First-principles data

Formula; Symmetry; measured; Method; Calculated band gap [eV]
X2-yttrium monosilicate; C2/c, No. 15; optical gap 6.69 eV (8 K); r2SCAN; 5.5
YZrCo6B4; P6/mmm, No. 191; -; r2SCAN; 0.0
Ag2HgGeTe4; I-4; -; r2SCAN+rVV10; 0.1
spinel CdAl2O4; Fd-3m; -; HSE06; 4.5
CaCrF6; R-3, No. 148; -; HSE06; 3.3
Bi3InSe6; R3m; Bi1.5In0.5Se3 (alloy, R-3m): band gap 0.6 eV (film, optical); HSE06; 0.8
Ba2Sr(CO3)3; P63mc, No. 186; -; HSE06; 6.1
MgTeO4; P2/c, No. 13; -; r2SCAN; 2.5